Computed values

Calculations on stannite-type SnZnCu<sub>2</sub>S<sub>4</sub> with r²SCAN yield an a-axis lattice thermal conductivity at 300 K (r2SCAN, phonon BTE) of 10.01 W/m·K, a lattice thermal conductivity along the b axis at 300 K (BTE, r2SCAN) of 10.01 W/m·K, a c-axis lattice thermal conductivity at 300 K from the Boltzmann transport equation with r2SCAN of 9.51 W/m·K, a phonon mean free path at 50% cumulative lattice thermal conductivity at 300 K (BTE, r2SCAN) of 185.5 nm, an isotope-pure κ<sub>ph</sub> at T = 300 K, averaged over directions (BTE, r2SCAN) of 9.96 W/m·K and a proportion of heat-carrying phonon scattering due to four-phonon interactions in an r2SCAN BTE calculation at 300 K of 18.6 %. In experiments on it, the thermal conductivity is 3 W/(m K) (300 K, measured total conductivity of a poor electrical conductor).
Calculations on CdO [P63/mmc] with r²SCAN yield an a-axis lattice thermal conductivity at 300 K (r2SCAN, phonon BTE) of 12.31 W/m·K, a lattice thermal conductivity along the b axis at 300 K (BTE, r2SCAN) of 12.31 W/m·K, a c-axis lattice thermal conductivity at 300 K from the Boltzmann transport equation with r2SCAN of 21.07 W/m·K, a phonon mean free path at 50% cumulative lattice thermal conductivity at 300 K (BTE, r2SCAN) of 57.8 nm, an isotope-pure κ<sub>ph</sub> at T = 300 K, averaged over directions (BTE, r2SCAN) of 15.53 W/m·K and a proportion of heat-carrying phonon scattering due to four-phonon interactions in an r2SCAN BTE calculation at 300 K of 12.8 %.
Calculations on ilmenite-type ZnGeO<sub>3</sub> with r²SCAN yield an a-axis lattice thermal conductivity at 300 K (r2SCAN, phonon BTE) of 10.66 W/m·K, a lattice thermal conductivity along the b axis at 300 K (BTE, r2SCAN) of 10.66 W/m·K, a c-axis lattice thermal conductivity at 300 K from the Boltzmann transport equation with r2SCAN of 7.15 W/m·K, a phonon mean free path at 50% cumulative lattice thermal conductivity at 300 K (BTE, r2SCAN) of 43.8 nm, an isotope-pure κ<sub>ph</sub> at T = 300 K, averaged over directions (BTE, r2SCAN) of 9.66 W/m·K and a proportion of heat-carrying phonon scattering due to four-phonon interactions in an r2SCAN BTE calculation at 300 K of 10.0 %.
With r²SCAN, we obtain for Mg<sub>2</sub>AsN<sub>3</sub> [Cmc2<sub>1</sub>, No. 36] an a-axis lattice thermal conductivity at 300 K (r2SCAN, phonon BTE) of 39.51 W/m·K, a lattice thermal conductivity along the b axis at 300 K (BTE, r2SCAN) of 41.17 W/m·K, a c-axis lattice thermal conductivity at 300 K from the Boltzmann transport equation with r2SCAN of 49.04 W/m·K, a phonon mean free path at 50% cumulative lattice thermal conductivity at 300 K (BTE, r2SCAN) of 136.9 nm, an isotope-pure κ<sub>ph</sub> at T = 300 K, averaged over directions (BTE, r2SCAN) of 44.46 W/m·K and a proportion of heat-carrying phonon scattering due to four-phonon interactions in an r2SCAN BTE calculation at 300 K of 2.3 %.